When LaPdSiH in P4/nmm is calculated with r²SCAN, the thermal-conductivity-weighted median phonon mean free path at 300 K from r2SCAN BTE calculations is 41.7 nm and the relative weight of four-phonon processes in the scattering of heat-conducting phonons at 300 K (r2SCAN Boltzmann transport) is 19.9 %.

We ran derived from AMSET without the carriers' screening of phonons (r²SCAN's bands fitted to HSE06's, with spin-orbit coupling), and from the phonons' Boltzmann equation (r²SCAN+rVV10) on orthorhombic MgSiN2 in Pna2_1 and found that its dimensionless figure of merit at 600 K, optimized over hole concentration, with the phonon thermal conductivity scaled from 300 K is 0.0129.

We ran r²SCAN on Ti5MnSb2 in I4/mcm and found that its maximum local magnetic moment is 2.62 Bohr magnetons, its μ0M is 0.11 T, its Fermi-level spin polarization magnitude is 23 % and its magnetic energy difference ΔE = E_other − EFM (lowest-energy other order) is 8 meV per magnetic atom.

We ran strained cells' stresses (r²SCAN+rVV10) on BiGa2Se4 in P4/nnc (temperature: 900, bands: hse06, carriers: electrons, doping: 19) and found that its AMSET input longitudinal modulus is 53 GPa.

We ran r²SCAN+U+rVV10 on MoCl3 in P6_3/mcm and found that its magnetic moment is 0.00 μ_B/atom.

We ran DD-RSH-CAM with spin-orbit coupling on GaSiO3 in P-31m and found that its calculated bandgap energy is 6.92 eV.

We ran r²SCAN+U+rVV10 on Ba2TiOF6 in C2/m and found that its density is 5.16 g/cm³ and its ΔE vs. competing phases is 56 meV atom⁻¹.

We ran r²SCAN+U on scheelite SrWO4 in I41/a and found that its mean atomic volume is 14.7 Å³ per atom.

We ran HSE06 on CuInCl4 in P-42c and found that its calculated minimum direct band gap is 2.87 eV.

We ran r²SCAN on Lu(SeO3)Cl in Pnma and found that its ε_elec from r2SCAN is 3.27.

We ran r²SCAN+rVV10 on Pr3Bi2Te in C2/c and found that its density is 7.89 g/cm³, its ΔE vs. competing phases is -2 meV atom⁻¹ and its electronic DOS g(EF) is 0.32 per eV per atom.

We ran r²SCAN on LaCuTe2 in P2_1/c and found that its magnetic moment is 0.00 μ_B/atom.

When Y4Al2O in I4/mmm is calculated with r²SCAN, the electrical resistivity due to phonon scattering at 300 K in the direction of highest conductivity (r²SCAN plus any spin-orbit coupling correction) is 85.80 uOhm cm.

When Na4SiO4 in P-1 is calculated with r²SCAN, the magnetic moment is 0.00 μ_B/atom.

When MgCrO4 in Cmcm is calculated with BSE on r²SCAN, the oxygen K-edge XANES linear dichroic signal is 3.60 Mb and the Bethe-Salpeter exciton binding energy Eb of the first O 1s absorption peak is 3.5 eV.

We ran r²SCAN on La4IrO7 in C2/m and found that its density is 7.66 g/cm³, its cohesive energy is 6.71 eV/atom and its electronic DOS g(EF) is 0.17 per eV per atom.

As measured, SrPtSn (Pnma) has a volume of 23.97 Å³/atom (diffraction). We ran r²SCAN on SrPtSn in Pnma and found that its mean atomic volume is 24.4 Å³ per atom.

When Zn4O3S in R3m is calculated with r²SCAN, the magnetic moment is 0.00 μ_B/atom.

When SnP in I4mm is calculated with Meep, on r²SCAN+rVV10, the ER of the wire-grid polarizer (WGP) at 365 nm is 35.6 dB and the 365 nm transmittance as a wire-grid polarizer is 69 %.

We ran Boltzmann equation in r²SCAN+rVV10, with In's mass set to 69.7 on ordered In0.5Al0.5Sb in P-4m2 (temperature: 300, mass of: In, mass: 69.7) and found that its orientation-averaged phonon thermal conductivity at 300 K from the Boltzmann transport equation using r²SCAN and a modified mass for one element is 24.03 W/m-K, its largest principal value of the r2SCAN BTE lattice thermal conductivity tensor at 300 K with the mass of one element artificially altered is 25.42 W/m-K, its lowest directional κL at 300 K (r2SCAN, phonon BTE, mass of one element altered) is 21.23 W/m-K, its r2SCAN-BTE phonon thermal conductivity anisotropy factor (highest/lowest direction) at 300 K after changing the atomic mass of one element is 1.20, its orientationally averaged lattice thermal conductivity κl at 300 K with monoisotopic elements and mass substitution on one species (Peierls–Boltzmann equation, r2SCAN) is 24.34 W/m-K and its average frequency-normalised phonon broadening at 300 K from Boltzmann transport in r2SCAN with a modified mass for one element is 0.48 %.

We ran r²SCAN+rVV10 on In2Te3 in Cc and found that its magnetic moment is 0.00 μ_B/atom.

We ran r²SCAN on TlDy3Te2 in Immm and found that its shear modulus is 34 GPa and its elastic modulus is 85 GPa.

We ran anisotropic Eliashberg theory in r²SCAN on Ba3GaGe3 in Imm2 and found that its superconducting transition temperature from anisotropic Eliashberg theory with the r2SCAN functional is 2.3 K.

When KHf4Se8 in R-3m is calculated with r²SCAN, the ωp,a is 2.67 eV, the plasma frequency ωp along b is 2.67 eV and the plasma frequency along the c axis is 0.26 eV.

We ran r²SCAN+U on In3VO6 in R3 and found that its shear modulus is 57 GPa and its elastic modulus is 154 GPa.

When Sc2SiTe in R-3m is calculated with HSE06, the formation energy per atom is -1.07 eV/atom.

We ran phonons at Γ and the response to a field (r²SCAN+rVV10) on RhTe6Cl3 in R-3c and found that its ε_static as supplied to AMSET is 23.9 and its effective polar optical phonon energy ħω_po is 19 meV.

We ran Boltzmann equation in the hybrid HSE06 on CaPbTi2O6 in Amm2 and found that its κC/(κP + κC) at 300 K (phonon BTE, HSE06) is 13.78 %, its anisotropy factor κ_lat(max)/κ_lat(min) at T = 300 K from the BTE with the HSE06 hybrid functional is 1.84, its phonon thermal conductivity κph in the direction where it is lowest, from the Boltzmann equation with HSE06 at 300 K is 2.68 W/m-K, its HSE06 mean relative line width of the phonon modes at 300 K from the Peierls-Boltzmann equation is 3.12 % and its κl,avg (HSE06, T = 300 K) is 3.94 W/m-K.

Measurements on Pr2B5 (C2/c) find a volume of 13.57 Å³/atom (diffraction). We ran r²SCAN on Pr2B5 in C2/c and found that its mean atomic volume is 13.9 Å³ per atom.

We ran r²SCAN+rVV10 on a (111)-oriented Sc2OsPd surface in Fm-3m and found that its E_vac − EF is 3.62 eV.

We ran perturbation theory (r²SCAN) on K2PtS2 in Immm (temperature: 600, bands: hse06, carriers: electrons, doping: 19) and found that its ε∞ (AMSET input) is 5.0.

When a (0001)-oriented MoRu3 surface in P6_3/mmc is calculated with r²SCAN, the E_vac − EF is 4.61 eV.